DD-RSH-CAM gives KSnHI2 in P21/m a theoretical smallest direct gap of 3.606 eV. HSE06 hybrid DFT predicts that rock-salt CdS (+1% uniaxial strain along [110]) has a theoretical smallest direct gap of 2.651 eV. In the lab, unstrained CdS (hexagonal, P63mc) shows a band gap of 2.42 eV. HSE06 hybrid DFT predicts that hexagonal delafossite YCuO2 (-0.8% uniaxial strain along [0001]) has a theoretical smallest direct gap of 4.046 eV, an energy relative to the unstrained cell of 0.697 meV/atom and a uniaxial stress, positive in tension of -1.813 GPa. rev-vdW-DF2 predicts that cinnabar (HgS) in P3221 (-3% biaxial strain in the (10-10) plane) (remark: doubtful: two programs disagree under rev-vdW-DF2) has a theoretical smallest direct gap of 1.248 eV. In experiments on unstrained HgS (P3221), the band gap is 2.0 eV.